According to DFT-r2SCAN, Ti2RuO6 (space group Pmn21, no. 31) has a largest site-resolved magnetic moment of 1.04 μB, a saturation magnetization of 0.00 T and a magnitude of the spin polarisation P at the Fermi energy of 0.00 %.
According to DFT-r2SCAN, Sc2MnB2 (space group P4/mbm, no. 127) has a cell volume per atom of 13.3 Å³ per atom.
At the DFT-r2SCAN level, CuF2 (space group Pbca, no. 61) shows a calculated band gap of 1.68 eV.
According to DFT-r2SCAN, Y2Cu2O5 (space group I41/amd, no. 141) has a density of 5.29 g/cm^3, an energy above the convex hull of competing phases of 270 meV/atom and a cohesive energy Ec of 5.58 eV atom⁻¹.
At the DFT-r2SCAN level, BaZrWN4 (space group C2/c, no. 15) shows a calculated minimum vertical gap between the valence and conduction bands of 2.38 eV.
According to DFT-r2SCAN, Ba3MoS6 (space group P1, no. 1) has a cell volume per atom of 28.4 Å³ per atom.
According to DFT-r2SCAN, CuBe2GaTe4 (space group I-4, no. 82) has a net magnetization of 0.00 μ_B/atom.
At the DFT-PBEsol level, AgGaS2 (space group R-3m, no. 166) shows a bulk elastic modulus of 94 GPa. When AgGaS2 (I-42d) is measured, the bulk modulus is 60 GPa (give or take 8, by high-pressure x-ray diffraction).
According to DFT-r2SCAN, CuCo2Se2 (space group P-4m2, no. 115) has a bulk elastic modulus of 74 GPa.
According to the RPA on formation and cohesion (on r2SCAN's orbitals), ZnAl2Se4 (space group Fd-3m) has a formation energy from exact exchange plus RPA correlation (EXX+RPA) of -1.04 eV atom⁻¹ and a cohesive energy E_coh from ACFDT-RPA of 3.47 eV atom⁻¹.
According to DFT-r2SCAN, LuFe4P2 (space group P42/mnm) (no spin) has a formation energy from the elements of -0.42 eV atom⁻¹.
According to the RPA on formation and cohesion (on r2SCAN's orbitals), CaIrAl2 (space group Cmcm, no. 63) has a formation energy from exact exchange plus RPA correlation (EXX+RPA) of -0.69 eV atom⁻¹ and a cohesive energy E_coh from ACFDT-RPA of 4.50 eV atom⁻¹.
At the DFT-r2SCAN level, Ti7CrAl4N4 (space group P63mc) shows a formation energy from the elements of -1.18 eV atom⁻¹.
According to r2SCAN+U, Ti2WO6 (space group P21/m) has a formation energy from the elements of -2.69 eV atom⁻¹.
At the r2SCANh level, Tm2S3 (space group Pnma, no. 62) (remark: 4f levels left out) shows a calculated band gap of 1.47 eV. As measured, Tm2S3 (cubic) has a band gap of 2.43 eV.
According to r2SCAN+U+rVV10, Co2Sb2O5 (space group C2/c) has a largest site-resolved magnetic moment of 2.54 μB, a saturation magnetization of 0.00 T and an energy of the lowest non-ferromagnetic order relative to the ferromagnetic state of -26 meV per magnetic atom.
According to r2SCAN+rVV10, Li3In3Sn5(221) (space group P-43m, no. 215) has a surface energy of 0.68 J m-2.
At the DFT-r2SCAN level, SrCoSb2S5 (space group P4/mbm, no. 127) shows a density of 4.39 g/cm^3, an energy above the convex hull of competing phases of 215 meV/atom, a cohesive energy Ec of 3.58 eV atom⁻¹ and a D(EF) of 0.23 per eV per atom.
At the r2SCAN+DMFT at 600 K level, MnFe4N5 (space group I4/m, no. 87) shows a spectral weight on magnetic ions normalised to the total at the poorer edge of the DMFT energy gap, assigned 0 if there is no gap or a broad band sets it of 0.00 %.
At the DFT-r2SCAN level, SrCu2O3 (space group Cmmm, no. 65) shows a cell volume per atom of 13.2 Å³ per atom.
According to r2SCAN+rVV10, CuInXeBr4 (space group C2/c, no. 15) has a net magnetization of 0.00 μ_B/atom.
At the r2SCAN+rVV10 level, patronite VS4 shows a bulk elastic modulus of 22 GPa.
According to r2SCAN+rVV10, PbSnTe2 (space group P4/mmm, no. 123) (remark: without spin-orbit coupling) has a calculated band gap of 0.13 eV.
At the r2SCAN+U level, Cu3AlO6 (space group Pmma, no. 51) shows a cell volume per atom of 9.7 Å³ per atom.